Calculated properties

Formula; Space group; System; observed; Theory; Remark; Result
Pt4NiCuAl9; P1; -; -; DFT-r2SCAN; -; "unit cell dimension a 4.120 Å; lattice constant b 4.120 Å; c-axis length 17.13 Å"
CuSr2; Pnma; Ca_Sr defect (site 1 of 2), sublattice concentration 1/16; -; DFT-r2SCAN; -; "unit cell dimension a 6.863 Å; lattice constant b 4.312 Å; c-axis length 15.52 Å; average distance from the dopant site to its 3 nearest neighbors 3.059 Å; per-atom volume change ΔV/V0 -1.595 %"
Sn2CdPbSe4; P2/m; -; -; DFT-r2SCAN; -; "unit cell dimension a 7.312 Å; lattice constant b 4.232 Å; c-axis length 7.345 Å"
TiRb2Cl4Br2; I4/mmm; S_Cl defect, sublattice concentration 1/16; -; DFT-HSE06; -; "unit cell dimension a 7.387 Å; c-axis length 10.29 Å; average distance from the impurity site to its closest neighbour 2.287 Å; per-atom volume change ΔV/V0 0.528 %"
SnMnTl2Te4; I-42m; -; a = 8.45 Å; DFT-r2SCAN; not the ground state; "unit cell dimension a 8.660 Å; c-axis length 7.127 Å"
Cu4TeSe5; Pmmn; As substituting for Se (next to 4 Cu), 1 in 20; -; DFT-r2SCAN; -; "unit cell dimension a 7.543 Å; lattice constant b 8.326 Å; c-axis length 6.625 Å; average distance from the dopant site to its 4 nearest neighbors 2.357 Å; per-atom volume change ΔV/V0 -0.770 %"
Ge4STe3; Cm; -; -; DFT-r2SCAN; -; "unit cell dimension a 23.97 Å; lattice constant b 8.113 Å; c-axis length 4.407 Å"
VIr2Co; P4/mmm; -; -; DFT-r2SCAN; -; "unit cell dimension a 3.764 Å; c-axis length 3.612 Å"
Pt2Al3; P-3m1; In substituting for Pt, 3.57% In; -; DFT-r2SCAN; -; "unit cell dimension a 4.230 Å; c-axis length 5.193 Å; average distance from the dopant site to its 11 nearest neighbors 2.836 Å; per-atom volume change ΔV/V0 0.971 %"
ZnCd3S4; Pm; Te_S defect (site 1 of 8), 6.25% Te-doped; -; DFT-HSE06; -; "unit cell dimension a 7.143 Å; lattice constant b 4.093 Å; c-axis length 13.63 Å; average distance from the dopant site to its 4 nearest neighbors 2.719 Å; per-atom volume change ΔV/V0 2.202 %"
NbIr; P4/mmm; Re substituting for Ir, 1 in 16; -; DFT-r2SCAN; -; "unit cell dimension a 2.872 Å; c-axis length 3.851 Å; average distance from the dopant site to its 12 nearest neighbors 2.840 Å; per-atom volume change ΔV/V0 0.322 %"
NiPdFe2; I4/mmm; Ru_Fe defect, sublattice concentration 1/16; -; DFT-PBEsol; -; "unit cell dimension a 3.618 Å; c-axis length 7.390 Å; average distance from the dopant site to its 12 nearest neighbors 2.589 Å; per-atom volume change ΔV/V0 0.690 %"